DFT results

Task: estimate the HSE06+D3 result for SO₂ (space group P2₁).
Answer: theoretical minimum vertical band gap 4.945 eV

Task: estimate the GW (G0W0@HSE06) result for C2H6Mg (space group P21/c) (on the lattice of C2H6Zn).
Answer: theoretical minimum vertical band gap 5.221 eV

Task: estimate the MS1 result for C18H4F4N4Se4 (space group P-1) (on the lattice of C18H4F4N4S4).
Answer: theoretical minimum vertical band gap 1.702 eV

Q: What does B1WC give for In₃B₂As₅ (space group Imm2)?
A: The theoretical minimum vertical band gap is 0.645 eV.

Task: estimate the rSCAN result for Li₄HF₃ (space group Pm3̄m) (uniaxially strained by +0.75% along [111]).
Answer: theoretical minimum vertical band gap 7.705 eV

Task: estimate the PBEsol result for AgH₂OCl (space group Pmma) (biaxial ε∥ = +1%, (001) plane).
Answer: theoretical minimum vertical band gap 1.445 eV

Task: estimate the HSE06+D3(BJ) result for Bi₄Ti₃O₁₂ (space group I4/mmm).
Answer: theoretical minimum vertical band gap 3.834 eV

Experimentally, Se (P3221) has a smallest direct gap of 1.95 eV (at an unstated temperature).
Q: What does QSGW give for Se (space group P2₁)?
A: The theoretical minimum vertical band gap is 1.204 eV.

In the lab, SiO2 (P42/mnm) at ambient pressure shows an optical gap of 8.75 eV (single crystal, 290 K, optical absorption threshold).
Q: What does r²SCAN0 give for SiO₂ (space group Ama2) (at p = 12 GPa)?
A: The theoretical minimum vertical band gap is 9.612 eV.

Task: estimate the HSE06 result for KNaSrCaI6 (space group R3) (-2% uniaxial strain along [11-20]).
Answer: theoretical minimum vertical band gap 5.241 eV

Task: estimate the HSE06+D3 result for CdI2-type SiS₂ (shear strain of +2.25% between the [0001] and [112̄0] directions).
Answer: theoretical minimum vertical band gap 2.893 eV, energy relative to the unstrained structure 0.155 meV/atom and τ_shear 0.140 GPa

Q: What does HSE06 give for CuSc2AlO5 (space group P3m1) (on the lattice of CuGa2AlO5)?
A: The theoretical minimum vertical band gap is 1.690 eV.